DFT results

DFT (r2SCAN) gives an Au_Mg center in MgCdSnSiO₆ (R3) (1-in-4 replacement) a net spin moment of the cell of 1 μB and a largest spin moment on one atom of 0.461 μB. DFT (r2SCAN) predicts that the PtNi₃ (100) surface (C2/m) (12.7 Å thick) has a magnetic moment of 0.75 μB per atom. r2SCAN+D3(BJ) predicts that a sheet of Sn3Se5S (R3) (2 layers) (remark: doubtful) has an ionization energy of 6.40 eV. PET-OMat-S (machine-learned potential) predicts that a Vac_Li (q = 0) center in LiBeAs (P4/nmm) (48-atom host supercell, chemical potentials taken from the elemental phases) has a formation energy of 1.21 eV. Measurements on bulk ZnGeP2 (chalcopyrite, I-42d) find a band gap of 2.2 eV (298 K). hybrid DFT (HSE06) gives the (110) surface of chalcopyrite ZnGeP2 (I-42d) (5.8 Å film) a computed band gap of 0.92 eV. PET-OMAD-S+D3(BJ) (machine-learned potential) predicts that AlB₃Sb₃As (R3m) has a bulk modulus of 90 GPa. DFT (PBEsol) predicts that a S_N center in cubic spinel trigermanium tetranitride (1-in-16 replacement) (remark: doubtful) has a substitution energy of 2.49 eV. PBEsol+U gives Cl substituting for O in MnP2O6 (P-31m) (1 in 18) a net spin moment of the cell of 14 μB and a largest spin moment on one atom of 4.719 μB. DFT (PBEsol) predicts that the YSc₂InN₄ (100) surface (I4̄m2) (6.9 Å thick) has a computed band gap of 0.86 eV. Experiment gives the (10-10) surface of GaN (P63mc) an electron affinity of 4.06 eV ((10-10) face, scanning tunnelling spectroscopy in vacuum). DFT (PBE) predicts that the hexagonal gallium mononitride (101̄0) surface (8.3 Å thick) has an electron affinity of 4.01 eV. DFT (PBE) predicts that the (100) surface of Al3As2Sb (Imm2) (6.2 Å film) has an electron affinity of 4.91 eV. When ZrO2 (tetragonal, P42/nmc) is measured, the smallest direct gap is 5.87 eV (film, nanostructure, 5 nm layers in Al2O3 nanolaminate, Al2O3 absorption subtracted, optical transmission and reflection). HSE06@PBE predicts that t-zirconium(IV) oxide has a computed smallest direct gap of 6.224 eV. PET-OMAD-S (machine-learned potential) predicts that TiMo₃N₄ (P3̄m1) has an elastic constant C44 of 212.1 GPa. r2SCAN+rVV10 predicts that the HfThSi₂O₈ (100) surface (I4̄m2) (6.9 Å thick) has an electron affinity of 2.79 eV. HSE06@PBE predicts that the (100) surface of BaCdSbF (P4/nmm) (7.0 Å film) has a computed band gap of 0.92 eV. PET-OMat-S+D3(BJ) (machine-learned potential) predicts that the wurtzite aluminium nitride (112̄0) surface (P6₃mc) (11.0 Å thick) has a surface energy of 2.73 J/m². DFT (PBEsol) predicts that a (110) film of PtAl (thickness: approx. 13 Å) has a work function of 4.84 eV. DFT (PBE) predicts that Cs2MnHF5 (I4mm) (remark: doubtful) has a hole mass (harmonic mean over directions) of 9.068 m_e. DFT (PBEsol) gives a Tl_Cd center (site 2 of 2) in Cd₂InVAs₄ (I4̄) (1-in-8 replacement) (remark: doubtful: it includes the strain energy of another functional's geometry) a substitution energy of 0.08 eV. AM05 predicts that Nb4AsP3 (C2) has a density of states within about 0.4 eV of the Fermi level of 0.269 states/eV per atom. DFT (PBEsol) predicts that a Te_P center in Y₂PCl₃ (P4/mmm) (1-in-4 replacement) has a density of states within about 0.4 eV of the Fermi level of 0.124 states/eV per atom. PBE+D3(BJ) predicts that Sn₅ZnO₆ (Pmm2) (remark: doubtful: the gap is so narrow that the bands may be inverted) has a hole mass (harmonic mean over directions) of 0.981 m_e. r2SCAN+D3(BJ) predicts that TeSe5 (C2) has a bulk modulus of 19 GPa. DFT (PBE) gives the (111) surface of L12 La3In (Pm-3m) (8.8 Å film) a surface energy of 0.75 J/m².